compound & symmetry & system & theory & remark & result & experiment \\
\hline
Zn6SSe5 & Pmm2 & - & hybrid DFT (HSE06) & - & computed width of the largest electronic gap close to E$_{F}$ 2.421 eV; computed electronic gap between occupied and empty levels 2.421 eV & - \\
CaTlSbCl$_{6}$ & P312 & neutral chlorine vacancy ($\mathrm{V_{Cl}}$), calculated in a cell of 27 atoms & DD-RSH-CAM & - & computed width of the largest electronic gap close to E$_{F}$ 3.131 eV; computed electronic gap between occupied and empty levels 3.131 eV; net spin magnetisation per cell 1 μB; largest on-site spin moment 0.602 μB & - \\
Ca2MnSbO6 & C2/m & - & hybrid DFT (HSE06) & not the ground state & computed width of the largest electronic gap close to E$_{F}$ 2.576 eV; computed electronic gap between occupied and empty levels 2.576 eV; largest on-site spin moment 3.486 μB & - \\
Ba3SrNb2O9 & P-3m1 & Re substituting for Nb, 25% Re & AM05 & - & computed width of the largest electronic gap close to E$_{F}$ 1.756 eV; computed electronic gap between occupied and empty levels 0.000 eV & - \\
Ga2AlSb3 & Cmc21 & - & hybrid DFT (HSE06) & - & computed width of the largest electronic gap close to E$_{F}$ 0.994 eV; computed electronic gap between occupied and empty levels 0.994 eV & - \\
MgVO3 & Cmcm & N substituting for O (2-fold site), 1 in 24 & hybrid DFT (HSE06) & - & computed width of the largest electronic gap close to E$_{F}$ 3.180 eV; computed electronic gap between occupied and empty levels 3.180 eV; net spin magnetisation per cell 7 μB; largest on-site spin moment 0.784 μB & - \\
cubic perovskite SrSiO$_{3}$ & - & silicon-site niobium ($\mathrm{Nb_{Si}}$), 12.5% Nb-doped & DFT (r2SCAN) & doubtful: the run may have ended in a false, metastable or unconverged electronic or spin state & computed width of the largest electronic gap close to E$_{F}$ 3.100 eV; computed electronic gap between occupied and empty levels 0.000 eV & - \\
SrLaPSe & R3m & neutral selenium antisite on the phosphorus site ($\mathrm{Se_{P}}$), calculated in a cell of 28 atoms & WC & - & computed width of the largest electronic gap close to E$_{F}$ 0.916 eV; computed electronic gap between occupied and empty levels 0.000 eV & - \\
wurtzite-stannite MgCu$_{2}$SiS$_{4}$ & - & silicon-site gallium ($\mathrm{Ga_{Si}}$), 1 of 4 replaced & DFT (PBEsol) & - & computed width of the largest electronic gap close to E$_{F}$ 1.723 eV; computed electronic gap between occupied and empty levels 0.000 eV & undoped MgCu2SiS4 (Pmn21): optical gap = 3.2 eV (at an unstated temperature, by diffuse reflectance) \\
Pb$_{2}$GeBr$_{6}$ & P-31m & - & GW (G0W0 from r2SCAN) & - & computed width of the largest electronic gap close to E$_{F}$ 3.067 eV; computed electronic gap between occupied and empty levels 3.067 eV & - \\
In$_{7}$AlAs$_{8}$ & I-4m2 & indium-site cadmium ($\mathrm{Cd_{In}}$) (site 2 of 2), 1 of 14 replaced & hybrid DFT (HSE06) & - & computed width of the largest electronic gap close to E$_{F}$ 0.529 eV; computed electronic gap between occupied and empty levels 0.000 eV & - \\
Ca$_{4}$MgSe$_{5}$ & R-3m & neutral selenium self-interstitial ($\mathrm{Se_{i}}$), calculated in a cell of 40 atoms & TASK & - & computed width of the largest electronic gap close to E$_{F}$ 2.004 eV; computed electronic gap between occupied and empty levels 2.004 eV & - \\
Rb2ScAgF6 & I4/mmm & O substituting for F, 1 in 18 & hybrid DFT (HSE06) & - & computed width of the largest electronic gap close to E$_{F}$ 3.383 eV; computed electronic gap between occupied and empty levels 1.345 eV; net spin magnetisation per cell 1 μB; largest on-site spin moment 0.510 μB & - \\
MgCd$_{3}$S$_{3}$Te & Cm & - & r2SCAN+D4 & - & computed width of the largest electronic gap close to E$_{F}$ 1.036 eV; computed electronic gap between occupied and empty levels 1.036 eV & - \\
ilmenite-type ZnTiO3 & R-3 & Ag substituting for Zn, 1 in 8 & hybrid DFT (HSE06) & - & computed width of the largest electronic gap close to E$_{F}$ 2.452 eV; computed electronic gap between occupied and empty levels 1.253 eV; net spin magnetisation per cell 1 μB; largest on-site spin moment 0.538 μB & undoped ZnTiO3 (R-3): band gap = 3.06 eV \\
CaZn$_{2}$TeO$_{6}$ & R3 & - & hybrid DFT (HSE06) & - & computed width of the largest electronic gap close to E$_{F}$ 3.937 eV; computed electronic gap between occupied and empty levels 3.937 eV & - \\